DFT results

formula  space group  case  functional  remark  volume [Å³/atom]  experimental value
ZrTiSiGe  Pm  -0.8% uniaxial strain along [010]  DFT-PBEsol  -  16.4  -
Bi2Pd  I4/mmm  -  DFT-PBEsol  -  24.1  volume 24.46 Å³/atom (diffraction)
ordered Ge0.25Si0.75O2  P3, no. 143  uniaxial strain ε = +0.8% along [0001]  rigid-ion Morse (force field)  -  17.7  -
As2 Mg4 O9  P-3c1, no. 165  -1.2% isotropic strain within the (0001) plane  DFT-PBE  -  10.0  -
CaPbSn2O6 (calcium lead tin oxide)  Pmm2, no. 25  -  SevenNet-l3i5 (machine-learned potential)  -  14.0  -
Ni-Pt compound NiPt2  Fm-3m, no. 225  -  DFT-PBEsol  -  15.3  -
wurtzite HgSe  P6_3mc, no. 186  -  DFT-PBEsol  doubtful  29.1  HgSe (F-43m): volume 28.07 Å³/atom (diffraction)
laffittite (AgHgAsS3)  -  -4.5% isotropic strain within the (001) plane  PET-MAD-S 1.6 (machine-learned potential)  -  22.0  unstrained AgHgAsS3 (Cc): volume 21.86 Å³/atom (diffraction)
rock-salt ZnO  -  -  MACE-MPA-0+D3(BJ) (machine-learned potential)  -  10.0  ZnO (P63mc): volume 11.90 Å³/atom (293 K, diffraction)
MgZn5O6 (magnesium zinc oxide)  R3, no. 146  +3% isotropic strain within the (10-10) plane  DFT-PBEsol  -  12.2  -
CdZn2O3 (cadmium zinc oxide)  P3m1, no. 156  -  DFT-PBEsol  -  13.2  -
S2 Se4 Sn3  Cm, no. 8  -  PET-OMat-S+D3(BJ) (machine-learned potential)  -  24.8  -
omega-Zr  -  -  DFT-r2SCAN  -  23.1  Zr (Im-3m): volume 23.72 Å³/atom (diffraction)
O1 S1 Ti2  Imm2, no. 44  uniaxial strain ε = +1% along [100]  MACE-MPA-0 (machine-learned potential)  -  13.6  -
InGaZnO4 (indium gallium zinc oxide)  R3m, no. 160  +0.8% isotropic strain within the (0001) plane  PET-MAD-S 1.6 (machine-learned potential)  -  11.7  -
WCrO6  P4cc  at 2.5 GPa  PET-OMat-S (machine-learned potential)  -  12.6  -
cubic Ba2BiTaO6  -  -  DFT-PBEsol  -  15.7  -
half-Heusler TiNiSn  -  -  DFT-PBE  -  17.6  volume 17.47 Å³/atom (diffraction)
HfSi (hafnium silicide)  F-43m, no. 216  -  DFT-PBE  -  27.7  HfSi (Pnma): volume 16.97 Å³/atom (diffraction)
Ge1 Ni3 Pt3 Si2  I-4m2, no. 119  -  DFT-PBEsol  -  14.2  -
CaNi3Si7 (calcium nickel silicide)  R-3c, no. 167  -  DFT-PBE  -  13.9  -
InGa2N3 (indium gallium nitride)  Cm, no. 8  -1.5% isotropic strain within the (001) plane  PET-OMat-S (machine-learned potential)  -  12.9  -
Na3LiZn2S4  Imm2  -  DFT-PBEsol  -  19.4  -
Cu-Al compound CuAl4  Ccce, no. 68  -  MACE-MPA-0 (machine-learned potential)  -  17.0  -